Relaxed structures from a DFT study of Rh on Hf's site in HfZrO4 (Cmmm)

They can include metastable forms and reference structures, such as a clean host or a free molecule. Learned potentials proposed many of the starting structures, and made any amorphous part.

A periodic cell (Hf23O96RhZr24, charge -1), relaxed in r2SCAN with forces of up to 0.10 eV/Å left:
144
Lattice="-13.71 0 0 -6.855 -6.8707 9.7154 -6.855 6.8707 9.7154" pbc="T T T"
O -11.644 0 0.001
O -8.946 0 0
Hf -6.855 0 0.001
O -4.764 0 0.001
O -2.066 0 0
Rh 0 0 0
Zr -10.322 0 1.603
Zr -3.388 0 1.603
O -15.793 0 3.244
Hf -13.71 0.001 3.174
O -11.627 0 3.244
O -8.936 0 3.234
Hf -6.855 0 3.242
O -4.773 0 3.233
O -13.71 -1.323 4.843
Zr -10.272 0 4.849
Zr -3.438 0 4.849
O -13.71 1.324 4.842
Zr -13.71 -3.429 4.855
O -10.279 -2.113 4.856
O -3.431 -2.113 4.856
O -6.855 -1.324 4.86
O -6.855 1.325 4.86
O -10.279 2.113 4.856
O -3.431 2.113 4.856
Zr -13.71 3.43 4.854
Hf -17.138 -3.433 6.477
O -15.056 -3.433 6.477
O -12.364 -3.433 6.477
Hf -10.282 -3.433 6.477
O -8.204 -3.434 6.475
O -5.506 -3.435 6.475
O -15.792 0 6.47
Hf -13.71 0 6.453
O -11.628 0 6.47
O -8.937 0 6.479
Hf -6.855 0 6.489
O -4.773 0 6.479
Hf -17.138 3.433 6.477
O -15.056 3.434 6.477
O -12.364 3.433 6.477
Hf -10.282 3.433 6.477
O -8.204 3.435 6.475
O -5.506 3.435 6.475
O -13.71 -5.546 8.098
O -6.855 -5.534 8.106
O -17.135 -4.75 8.094
O -10.285 -4.75 8.094
Zr -6.855 -3.462 8.105
Zr -13.71 -3.432 8.095
O -17.132 -2.11 8.095
O -10.289 -2.11 8.095
O -13.71 -1.32 8.091
O -6.855 -1.319 8.097
Zr -17.133 0 8.093
Zr -10.287 0 8.093
O -13.71 1.321 8.091
O -6.855 1.32 8.097
O -17.131 2.111 8.095
O -10.289 2.111 8.095
Zr -13.71 3.432 8.095
Zr -6.855 3.462 8.105
O -17.135 4.751 8.094
O -10.285 4.75 8.094
O -13.71 5.547 8.098
O -6.854 5.535 8.106
O -19.214 -3.415 9.716
Hf -17.14 -3.436 9.716
O -15.055 -3.431 9.716
O -12.365 -3.431 9.716
Hf -10.28 -3.436 9.716
O -8.206 -3.415 9.716
O -18.476 0 9.716
O -15.789 0 9.716
Hf -13.71 0 9.716
O -11.631 0 9.716
O -8.943 0 9.716
Hf -6.855 0 9.716
O -19.214 3.416 9.716
Hf -17.14 3.436 9.716
O -15.055 3.432 9.716
O -12.365 3.432 9.716
Hf -10.28 3.436 9.716
O -8.206 3.416 9.716
O -20.565 -5.534 11.326
O -13.71 -5.546 11.334
O -17.135 -4.75 11.338
O -10.285 -4.75 11.338
Zr -20.565 -3.462 11.327
Zr -13.71 -3.432 11.337
O -17.131 -2.11 11.337
O -10.289 -2.11 11.337
O -20.565 -1.319 11.335
O -13.71 -1.32 11.341
Zr -17.133 0 11.339
Zr -10.287 0 11.339
O -20.565 1.319 11.335
O -13.71 1.321 11.341
O -17.131 2.111 11.337
O -10.288 2.111 11.337
Zr -13.71 3.432 11.337
Zr -20.565 3.464 11.327
O -17.135 4.751 11.338
O -10.285 4.751 11.338
O -20.565 5.535 11.325
O -13.71 5.547 11.334
Hf -20.565 0.001 12.943
O -21.914 -3.434 12.957
O -19.216 -3.434 12.957
Hf -17.138 -3.433 12.954
O -15.056 -3.433 12.955
O -12.364 -3.433 12.955
Hf -10.282 -3.433 12.954
O -22.647 0 12.953
O -18.483 0 12.952
O -15.792 0 12.962
Hf -13.71 0 12.979
O -11.628 0 12.962
O -21.914 3.435 12.957
O -19.216 3.435 12.957
Hf -17.138 3.434 12.954
O -15.056 3.433 12.954
O -12.364 3.433 12.955
Hf -10.282 3.434 12.954
Zr -13.71 -3.429 14.577
O -23.989 -2.113 14.576
O -17.141 -2.113 14.576
O -20.565 -1.324 14.572
O -13.71 -1.323 14.589
Zr -23.982 0 14.583
Zr -17.148 0 14.583
O -20.565 1.325 14.572
O -13.71 1.324 14.589
O -23.989 2.113 14.576
O -17.141 2.113 14.576
Zr -13.71 3.429 14.577
O -22.647 0 16.198
Hf -20.565 0 16.19
O -18.483 0.001 16.198
O -15.793 0 16.188
O -11.627 0.001 16.188
Hf -13.71 0 16.259
Zr -24.032 0 17.829
Zr -17.098 0 17.829

A periodic cell (Hf23O96RhZr24, charge +1, atomic moments summing to 1.9 μB), relaxed in r2SCAN with forces of up to 0.11 eV/Å left:
144
Lattice="-13.71 0 0 -6.855 -6.8707 9.7154 -6.855 6.8707 9.7154" pbc="T T T"
O -11.757 0 0.001
O -8.973 0 0
Hf -6.855 0 0
O -4.737 0 0
O -1.953 0 0
Rh 0 0.001 0.001
Zr -10.287 0 1.64
Zr -3.424 0 1.64
O -15.782 0 3.232
Hf -13.71 0 3.231
O -11.638 0 3.232
O -8.948 0.001 3.226
Hf -6.855 0 3.233
O -4.762 0.001 3.225
O -13.71 -1.318 4.839
O -13.71 1.318 4.839
Zr -13.71 -3.433 4.854
Zr -6.855 -3.437 4.862
O -10.278 -2.112 4.862
O -3.432 -2.112 4.862
O -6.855 -1.322 4.854
Zr -17.134 0 4.867
Zr -10.286 0 4.867
O -6.855 1.323 4.855
O -10.278 2.112 4.862
O -3.432 2.112 4.862
Zr -13.71 3.434 4.854
Zr -6.855 3.438 4.862
O -8.197 -3.461 6.489
O -5.513 -3.461 6.489
Hf -17.137 -3.439 6.478
O -15.056 -3.437 6.475
O -12.364 -3.437 6.475
Hf -10.283 -3.439 6.478
O -15.791 0 6.476
Hf -13.71 0 6.473
O -11.629 0 6.476
O -8.937 0 6.475
Hf -6.855 0 6.472
O -4.772 0 6.475
Hf -17.137 3.44 6.478
O -15.056 3.438 6.474
O -12.364 3.437 6.474
Hf -10.283 3.44 6.478
O -8.197 3.462 6.489
O -5.513 3.462 6.489
O -13.71 -5.551 8.101
O -17.148 -4.767 8.103
O -10.271 -4.767 8.103
Zr -13.71 -3.433 8.096
Zr -6.855 -3.426 8.109
O -17.137 -2.115 8.094
O -10.283 -2.115 8.094
O -13.71 -1.32 8.092
O -6.855 -1.325 8.095
Zr -17.137 0 8.1
Zr -10.283 0 8.1
O -13.71 1.321 8.092
O -6.855 1.325 8.095
O -17.137 2.115 8.094
O -10.283 2.115 8.094
Zr -13.71 3.433 8.096
Zr -6.855 3.427 8.11
O -17.149 4.768 8.103
O -10.272 4.768 8.103
O -13.71 5.551 8.102
O -6.855 -5.584 8.17
O -6.855 5.585 8.17
O -19.219 -3.423 9.716
Hf -17.135 -3.432 9.716
O -15.056 -3.436 9.716
O -12.364 -3.436 9.716
Hf -10.285 -3.432 9.716
O -8.201 -3.423 9.716
O -18.485 0 9.716
O -15.792 0 9.716
Hf -13.71 0 9.716
O -11.628 0 9.716
O -8.935 0 9.716
Hf -6.855 0.001 9.716
O -19.219 3.423 9.716
Hf -17.135 3.433 9.716
O -15.056 3.436 9.716
O -12.364 3.436 9.716
Hf -10.285 3.433 9.716
O -8.201 3.424 9.715
O -20.565 -5.584 11.261
O -13.71 -5.551 11.33
O -17.148 -4.767 11.329
O -10.271 -4.767 11.329
Zr -20.565 -3.425 11.322
Zr -13.71 -3.433 11.335
O -17.137 -2.115 11.338
O -10.283 -2.115 11.338
O -20.565 -1.324 11.336
O -13.71 -1.321 11.34
Zr -17.137 0 11.332
Zr -10.283 0 11.332
O -20.565 1.325 11.336
O -13.71 1.321 11.34
O -17.137 2.115 11.338
O -10.283 2.115 11.337
Zr -20.565 3.428 11.322
Zr -13.71 3.433 11.336
O -17.148 4.768 11.329
O -10.271 4.768 11.329
O -20.565 5.584 11.262
O -13.71 5.551 11.33
O -21.907 -3.461 12.942
O -19.223 -3.462 12.942
O -21.907 3.462 12.943
O -19.223 3.462 12.943
Hf -17.137 -3.439 12.954
O -15.056 -3.437 12.957
O -12.364 -3.437 12.957
Hf -10.283 -3.439 12.954
O -22.647 0 12.957
Hf -20.565 0.001 12.959
O -18.483 0.001 12.957
O -15.791 0 12.955
Hf -13.71 0 12.959
O -11.629 0 12.955
Hf -17.137 3.44 12.954
O -15.056 3.438 12.957
O -12.364 3.438 12.957
Hf -10.283 3.44 12.954
O -23.988 -2.112 14.569
O -17.142 -2.112 14.569
O -20.565 -1.323 14.577
O -13.71 -1.318 14.592
Zr -17.134 0 14.565
Zr -10.286 0 14.564
O -20.565 1.323 14.577
O -13.71 1.318 14.592
O -23.988 2.112 14.569
O -17.142 2.112 14.57
O -22.658 0 16.206
Hf -20.565 0 16.199
O -18.472 0 16.206
O -15.782 0.001 16.2
Hf -13.71 0.001 16.201
O -11.638 0.001 16.199
Zr -23.996 0 17.791
Zr -17.133 0 17.792

A periodic cell (Hf23O96RhZr24, charge +3), relaxed in r2SCAN:
144
Lattice="-13.71 0 0 -6.855 -6.8707 9.7154 -6.855 6.8707 9.7154" pbc="T T T"
O -11.796 0.001 0
O -8.971 -0.001 0
Hf -6.855 0 0
O -4.739 0.001 0.001
O -1.914 0 0
Rh 0 0 0
Zr -10.254 0.002 1.658
Zr -3.456 0.002 1.659
O -15.779 -0.001 3.228
O -11.641 0.001 3.227
O -8.945 0.001 3.236
Hf -6.855 0.001 3.237
O -4.765 0.003 3.237
Hf -13.71 -0.003 3.256
O -13.709 -1.318 4.847
O -13.711 1.316 4.846
Zr -13.71 -3.436 4.857
Zr -6.855 -3.434 4.858
O -10.277 -2.111 4.864
O -3.434 -2.111 4.863
O -6.854 -1.323 4.857
Zr -17.125 0 4.883
Zr -10.295 0 4.883
O -6.856 1.324 4.859
O -10.274 2.111 4.864
O -3.432 2.111 4.863
Zr -13.71 3.434 4.858
O -8.195 -3.467 6.489
O -5.514 -3.467 6.488
Hf -17.138 -3.437 6.476
O -15.058 -3.439 6.477
O -12.361 -3.441 6.477
Hf -10.281 -3.437 6.476
O -15.788 -0.001 6.481
Hf -13.71 0.001 6.488
O -11.632 0.002 6.481
O -8.937 -0.002 6.474
Hf -6.855 -0.001 6.468
O -4.773 0.001 6.475
Hf -17.136 3.438 6.477
O -15.057 3.441 6.477
O -12.362 3.439 6.476
Hf -10.283 3.437 6.477
O -8.195 3.472 6.489
O -5.514 3.468 6.489
O -13.711 -5.554 8.098
O -17.157 -4.772 8.107
O -10.262 -4.772 8.107
Zr -13.71 -3.433 8.097
Zr -6.854 -3.41 8.108
O -17.142 -2.115 8.093
O -10.28 -2.115 8.093
O -13.709 -1.323 8.095
O -6.855 -1.324 8.096
Zr -17.139 0 8.104
Zr -10.281 0 8.104
O -13.711 1.324 8.096
O -6.856 1.323 8.095
O -17.139 2.115 8.092
O -10.279 2.115 8.092
Zr -13.71 3.434 8.097
Zr -6.854 3.407 8.108
O -17.157 4.771 8.107
O -10.266 4.771 8.107
O -13.709 5.554 8.098
O -6.856 -5.592 8.189
O -6.854 5.595 8.191
O -19.22 -3.43 9.717
Hf -17.134 -3.427 9.716
O -15.058 -3.438 9.716
O -12.363 -3.44 9.715
Hf -10.286 -3.428 9.716
O -8.2 -3.428 9.717
O -18.488 0.001 9.716
O -15.791 -0.001 9.716
Hf -13.71 0 9.716
O -11.629 0.001 9.716
O -8.932 0 9.716
Hf -6.855 0.001 9.716
O -19.22 3.429 9.715
Hf -17.134 3.428 9.715
O -15.058 3.44 9.716
O -12.362 3.438 9.716
Hf -10.286 3.428 9.715
O -8.2 3.431 9.714
O -20.566 -5.594 11.24
O -20.564 5.593 11.243
O -13.711 -5.553 11.333
O -17.154 -4.77 11.324
O -10.264 -4.77 11.324
Zr -20.566 -3.406 11.323
Zr -13.71 -3.434 11.334
O -17.141 -2.114 11.339
O -10.281 -2.114 11.339
O -20.564 -1.322 11.336
O -13.709 -1.323 11.336
Zr -17.139 0 11.328
Zr -10.281 0 11.327
O -20.566 1.325 11.335
O -13.711 1.324 11.337
O -17.14 2.115 11.338
O -10.279 2.115 11.338
Zr -20.566 3.411 11.324
Zr -13.71 3.434 11.334
O -17.158 4.772 11.324
O -10.263 4.772 11.324
O -13.709 5.554 11.333
O -21.906 -3.467 12.943
O -19.225 -3.471 12.942
Hf -13.71 0 12.944
O -21.906 3.468 12.944
O -19.225 3.468 12.943
Hf -17.137 -3.437 12.955
O -15.058 -3.438 12.955
O -12.363 -3.44 12.955
Hf -10.284 -3.437 12.954
O -22.647 0 12.957
Hf -20.565 0.002 12.964
O -18.483 0.003 12.957
O -15.788 -0.001 12.95
O -11.632 0.001 12.95
Hf -17.139 3.437 12.955
O -15.059 3.442 12.954
O -12.362 3.44 12.954
Hf -10.282 3.437 12.955
Zr -17.125 0 14.549
Zr -10.295 0 14.548
Zr -13.71 -3.433 14.573
O -17.146 -2.111 14.568
O -10.278 -2.111 14.568
O -20.564 -1.324 14.573
O -13.709 -1.316 14.586
O -20.566 1.324 14.574
O -13.711 1.318 14.584
O -23.986 2.111 14.568
O -17.143 2.111 14.568
O -22.655 -0.002 16.195
Hf -20.565 0 16.194
O -18.475 0 16.195
O -15.779 -0.001 16.204
Hf -13.71 0.003 16.175
O -11.641 0.001 16.204
Zr -23.964 -0.001 17.773
Zr -17.166 -0.001 17.773

A periodic cell (Hf23O96RhZr24, charge -3, atomic moments summing to 1.9 μB), relaxed in r2SCAN:
144
Lattice="-13.71 0 0 -6.855 -6.8707 9.7154 -6.855 6.8707 9.7154" pbc="T T T"
O -11.532 0 0.002
O -8.911 0 0
Hf -6.855 0 0
O -4.798 0 0.001
O -2.178 0 -0.001
Rh 0 0 0.001
Zr -10.322 0 1.588
Zr -3.384 0 1.588
Hf -13.709 0 3.177
O -8.928 -0.001 3.25
Hf -6.854 0 3.244
O -4.781 0 3.248
O -15.802 0 3.255
O -11.617 0 3.254
Zr -13.71 -3.428 4.85
O -17.118 -2.113 4.849
O -10.302 -2.113 4.849
O -6.854 -1.321 4.847
Zr -10.275 0 4.836
Zr -3.435 0 4.836
O -6.855 1.321 4.847
O -17.118 2.113 4.848
O -10.302 2.113 4.848
Zr -13.71 3.428 4.849
O -13.71 -1.336 4.895
O -13.71 1.336 4.895
Hf -17.144 -3.427 6.476
O -15.058 -3.441 6.483
O -12.362 -3.441 6.483
Hf -10.276 -3.427 6.476
O -8.216 -3.361 6.452
O -5.494 -3.361 6.452
O -15.794 0 6.48
Hf -13.71 0 6.457
O -11.626 0 6.48
O -8.94 0 6.477
Hf -6.855 0 6.485
O -4.771 0 6.477
Hf -17.144 3.427 6.476
O -15.058 3.441 6.483
O -12.361 3.441 6.483
Hf -10.276 3.427 6.476
O -8.216 3.361 6.452
O -5.494 3.36 6.452
O -6.855 -5.413 7.874
O -6.854 5.412 7.874
O -13.71 -5.543 8.097
O -17.142 -4.745 8.087
O -10.279 -4.745 8.087
Zr -6.855 -3.456 8.101
Zr -13.71 -3.437 8.092
O -17.125 -2.108 8.102
O -10.296 -2.108 8.102
O -13.71 -1.326 8.104
O -6.855 -1.303 8.09
Zr -17.137 0 8.089
Zr -10.283 0 8.089
O -13.71 1.326 8.104
O -6.855 1.303 8.09
O -17.124 2.108 8.102
O -10.295 2.108 8.102
Zr -13.71 3.437 8.092
Zr -6.854 3.456 8.102
O -17.142 4.745 8.087
O -10.279 4.745 8.087
O -13.709 5.543 8.097
O -19.209 -3.405 9.716
Hf -17.145 -3.445 9.716
O -15.057 -3.44 9.715
O -12.363 -3.441 9.716
Hf -10.275 -3.445 9.716
O -8.211 -3.404 9.715
O -18.476 0 9.716
O -15.791 0 9.715
Hf -13.71 0 9.716
O -11.629 0 9.716
O -8.944 0 9.716
Hf -6.855 0 9.716
O -19.209 3.404 9.716
Hf -17.145 3.445 9.716
O -15.057 3.44 9.715
O -12.363 3.44 9.716
Hf -10.275 3.445 9.715
O -8.211 3.405 9.715
O -13.71 -5.543 11.334
O -17.141 -4.745 11.344
O -10.278 -4.745 11.344
Zr -20.565 -3.456 11.329
Zr -13.71 -3.437 11.339
O -17.125 -2.108 11.329
O -10.296 -2.108 11.329
O -20.565 -1.303 11.341
O -13.71 -1.326 11.327
Zr -17.137 0 11.342
Zr -10.283 0 11.342
O -20.565 1.303 11.341
O -13.71 1.326 11.327
O -17.124 2.108 11.329
O -10.295 2.108 11.329
Zr -13.71 3.437 11.339
Zr -20.565 3.456 11.33
O -17.141 4.745 11.344
O -10.278 4.745 11.344
O -13.71 5.543 11.334
O -20.566 -5.412 11.558
O -20.565 5.412 11.557
O -15.058 -3.441 12.948
O -12.361 -3.441 12.948
Hf -20.565 0 12.946
O -15.058 3.441 12.948
O -12.362 3.441 12.948
O -21.926 -3.36 12.979
O -19.204 -3.36 12.979
Hf -17.144 -3.427 12.955
Hf -10.276 -3.427 12.955
O -22.649 0 12.954
O -18.48 0 12.954
O -15.794 0 12.951
Hf -13.71 0 12.974
O -11.626 0 12.951
O -21.926 3.361 12.979
O -19.204 3.361 12.979
Hf -17.144 3.427 12.955
Hf -10.276 3.427 12.955
O -13.71 -1.336 14.536
O -13.71 1.336 14.536
Zr -13.71 -3.428 14.582
O -17.118 -2.113 14.583
O -10.302 -2.113 14.583
O -20.565 -1.321 14.584
Zr -23.985 0 14.595
Zr -17.145 0 14.595
O -20.565 1.321 14.584
O -17.118 2.113 14.582
O -10.302 2.113 14.582
Zr -13.71 3.428 14.582
O -22.639 0 16.183
Hf -20.565 0 16.187
O -18.492 0.001 16.181
O -15.803 0 16.177
O -11.617 0 16.176
Hf -13.711 0 16.254
Zr -24.036 0 17.843
Zr -17.098 0 17.843

A periodic cell (Hf23O96RhZr24, charge -2, atomic moments summing to 1 μB), relaxed in r2SCAN with forces of up to 0.11 eV/Å left:
144
Lattice="-13.71 0 0 -6.855 -6.8707 9.7154 -6.855 6.8707 9.7154" pbc="T T T"
O -11.61 0 0.001
O -8.941 0 0
Hf -6.855 0 0
O -4.769 0 0
O -2.1 0 -0.001
Rh 0 0 0
Zr -10.332 -0.002 1.598
Zr -3.377 -0.002 1.598
O -15.797 0.02 3.249
Hf -13.71 -0.008 3.179
O -11.623 0.021 3.249
O -8.937 0.003 3.233
Hf -6.855 0.006 3.24
O -4.773 0.003 3.232
O -17.117 -2.111 4.846
O -10.303 -2.111 4.846
O -6.855 -1.306 4.849
Zr -10.272 0.001 4.841
Zr -3.438 0.001 4.841
Zr -6.855 -3.43 4.867
O -13.71 -1.337 4.872
O -13.71 1.326 4.874
O -6.855 1.335 4.851
O -10.281 2.115 4.858
O -3.429 2.115 4.858
Zr -13.71 3.42 4.852
Hf -17.141 -3.425 6.475
O -15.055 -3.442 6.482
O -12.364 -3.442 6.482
Hf -10.278 -3.425 6.475
O -8.217 -3.354 6.453
O -5.493 -3.354 6.453
O -15.796 -0.001 6.476
Hf -13.71 -0.006 6.452
O -11.624 -0.001 6.476
O -8.94 0.007 6.478
Hf -6.855 0.017 6.49
O -4.77 0.008 6.477
Hf -17.14 3.438 6.479
O -15.057 3.435 6.48
O -12.363 3.434 6.48
Hf -10.28 3.438 6.479
O -8.205 3.433 6.475
O -5.505 3.433 6.475
O -6.855 -5.403 7.864
O -13.71 -5.549 8.099
O -17.148 -4.749 8.088
O -10.272 -4.749 8.088
Zr -13.71 -3.437 8.095
Zr -6.855 -3.438 8.091
O -17.127 -2.107 8.101
O -10.294 -2.107 8.101
O -13.71 -1.324 8.098
O -6.855 -1.294 8.088
Zr -17.138 0.002 8.095
Zr -10.283 0.002 8.095
O -13.71 1.32 8.097
O -6.855 1.336 8.099
O -17.132 2.113 8.098
O -10.288 2.113 8.098
Zr -13.71 3.432 8.097
Zr -6.855 3.49 8.113
O -17.139 4.752 8.097
O -10.282 4.752 8.096
O -13.71 5.542 8.104
O -6.854 5.529 8.063
O -19.213 -3.416 9.711
Hf -17.143 -3.441 9.713
O -15.057 -3.436 9.715
O -12.363 -3.436 9.715
Hf -10.277 -3.441 9.713
O -8.207 -3.415 9.711
O -18.479 0 9.716
O -15.789 0 9.715
Hf -13.71 0 9.716
O -11.631 0 9.716
O -8.941 0 9.715
Hf -6.855 0 9.715
O -19.213 3.415 9.72
Hf -17.143 3.441 9.718
O -15.057 3.436 9.716
O -12.363 3.436 9.716
Hf -10.277 3.441 9.718
O -8.207 3.416 9.719
O -13.71 -5.542 11.327
O -17.138 -4.752 11.335
O -10.281 -4.752 11.334
Zr -20.565 -3.49 11.318
Zr -13.71 -3.432 11.334
O -17.132 -2.113 11.333
O -10.288 -2.113 11.333
O -20.565 -1.336 11.332
O -13.71 -1.32 11.334
Zr -17.137 -0.002 11.336
Zr -10.282 -0.003 11.336
O -20.565 1.294 11.343
O -13.71 1.324 11.333
O -17.126 2.107 11.33
O -10.293 2.107 11.33
Zr -20.565 3.438 11.34
Zr -13.71 3.437 11.336
O -17.148 4.749 11.343
O -10.271 4.749 11.343
O -13.71 5.548 11.332
O -20.566 -5.529 11.368
O -20.565 5.403 11.567
Hf -20.565 -0.017 12.941
O -15.056 3.442 12.949
O -12.364 3.442 12.949
O -21.915 -3.433 12.956
O -19.215 -3.433 12.956
Hf -17.14 -3.438 12.952
O -15.057 -3.435 12.951
O -12.363 -3.435 12.951
Hf -10.28 -3.438 12.952
O -22.65 -0.008 12.954
O -18.48 -0.007 12.953
O -15.796 0.001 12.955
Hf -13.71 0.006 12.979
O -11.624 0.001 12.955
O -21.927 3.354 12.978
O -19.203 3.354 12.978
Hf -17.142 3.425 12.956
Hf -10.279 3.425 12.956
Zr -13.71 -3.42 14.579
O -17.139 -2.115 14.573
O -10.281 -2.115 14.573
O -20.565 -1.335 14.58
O -13.71 -1.326 14.557
Zr -23.982 -0.001 14.59
Zr -17.148 -0.001 14.59
O -20.565 1.305 14.582
O -13.71 1.337 14.559
O -17.116 2.11 14.585
O -10.303 2.11 14.585
Zr -20.565 3.43 14.565
O -22.647 -0.003 16.199
Hf -20.565 -0.006 16.191
O -18.483 -0.003 16.198
O -15.797 -0.021 16.182
O -11.623 -0.02 16.182
Hf -13.71 0.007 16.252
Zr -24.043 0.002 17.833
Zr -17.088 0.002 17.833

A periodic cell (Hf23O96RhZr24, atomic moments summing to 1 μB), relaxed in r2SCAN:
144
Lattice="-13.71 0 0 -6.855 -6.8707 9.7154 -6.855 6.8707 9.7154" pbc="T T T"
O -11.712 0 0
O -8.964 0 0
Hf -6.855 0 0
O -4.746 0 0
O -1.998 0 0
Rh 0 0 0
Zr -10.306 0 1.623
Zr -3.404 0 1.623
O -15.788 0 3.241
Hf -13.71 0 3.195
O -11.632 0 3.241
O -8.944 0 3.227
Hf -6.855 0 3.237
O -4.766 0 3.227
O -13.71 -1.32 4.838
O -13.71 1.321 4.838
Zr -13.71 -3.43 4.854
O -10.277 -2.113 4.86
O -3.433 -2.113 4.86
O -6.855 -1.324 4.856
Zr -10.278 0 4.859
Zr -3.432 0 4.858
O -6.855 1.324 4.856
O -10.277 2.113 4.859
O -3.433 2.113 4.859
Zr -13.71 3.43 4.854
Hf -17.137 -3.437 6.477
O -15.056 -3.435 6.476
O -12.364 -3.436 6.476
Hf -10.282 -3.437 6.477
O -8.201 -3.448 6.481
O -5.509 -3.448 6.481
O -15.792 0 6.472
Hf -13.71 0 6.459
O -11.628 0 6.472
O -8.937 0 6.478
Hf -6.855 0 6.48
O -4.773 0 6.478
Hf -17.137 3.437 6.477
O -15.056 3.436 6.476
O -12.364 3.436 6.476
Hf -10.283 3.437 6.477
O -8.201 3.448 6.481
O -5.509 3.447 6.481
O -6.855 -5.557 8.138
O -13.71 -5.549 8.1
O -17.143 -4.76 8.1
O -10.276 -4.76 8.099
Zr -13.71 -3.431 8.095
Zr -6.855 -3.448 8.106
O -17.134 -2.113 8.094
O -10.286 -2.113 8.094
O -13.71 -1.32 8.09
O -6.855 -1.323 8.096
Zr -17.134 0 8.096
Zr -10.286 0 8.096
O -13.71 1.32 8.09
O -6.855 1.323 8.096
O -17.134 2.113 8.094
O -10.286 2.113 8.094
Zr -13.71 3.431 8.095
Zr -6.855 3.448 8.107
O -17.144 4.761 8.1
O -10.276 4.761 8.099
O -13.71 5.549 8.1
O -6.855 5.557 8.138
O -19.216 -3.418 9.716
Hf -17.138 -3.433 9.715
O -15.056 -3.433 9.715
O -12.364 -3.433 9.716
Hf -10.282 -3.433 9.715
O -8.204 -3.417 9.715
O -18.48 0 9.715
O -15.79 0 9.716
Hf -13.71 0 9.716
O -11.63 0 9.716
O -8.94 0 9.716
Hf -6.855 0 9.716
O -19.216 3.417 9.716
Hf -17.138 3.433 9.716
O -15.056 3.433 9.715
O -12.364 3.433 9.716
Hf -10.282 3.434 9.716
O -8.204 3.418 9.715
O -20.565 -5.557 11.293
O -13.71 -5.549 11.331
O -17.143 -4.76 11.332
O -10.276 -4.76 11.331
Zr -20.565 -3.448 11.324
Zr -13.71 -3.431 11.336
O -17.134 -2.113 11.337
O -10.286 -2.113 11.337
O -20.565 -1.323 11.335
O -13.71 -1.32 11.341
Zr -17.134 0 11.335
Zr -10.286 0 11.335
O -20.565 1.323 11.335
O -13.71 1.32 11.341
O -17.133 2.113 11.337
O -10.286 2.113 11.337
Zr -20.565 3.448 11.325
Zr -13.71 3.431 11.335
O -17.144 4.761 11.332
O -10.277 4.761 11.332
O -13.71 5.549 11.331
O -20.565 5.557 11.293
O -21.911 -3.447 12.95
O -19.219 -3.448 12.95
Hf -17.137 -3.437 12.954
O -15.056 -3.435 12.955
O -12.364 -3.436 12.955
Hf -10.282 -3.437 12.954
O -22.647 0 12.953
Hf -20.565 0 12.95
O -18.483 0 12.953
O -15.792 0 12.959
Hf -13.71 0 12.972
O -11.628 0 12.959
O -21.911 3.448 12.95
O -19.219 3.448 12.95
Hf -17.137 3.437 12.954
O -15.056 3.436 12.955
O -12.364 3.436 12.955
Hf -10.283 3.437 12.954
Zr -13.71 -3.43 14.577
O -23.987 -2.113 14.572
O -17.143 -2.113 14.572
O -20.565 -1.323 14.575
O -13.71 -1.32 14.593
Zr -23.988 0 14.573
Zr -17.142 0 14.572
O -20.565 1.324 14.575
O -13.71 1.321 14.593
O -23.987 2.113 14.571
O -17.143 2.113 14.571
Zr -13.71 3.43 14.577
O -22.653 0 16.204
Hf -20.565 0 16.194
O -18.476 0.001 16.204
O -15.788 0 16.19
Hf -13.71 0 16.236
O -11.632 0 16.19
Zr -24.015 0 17.808
Zr -17.114 0 17.808
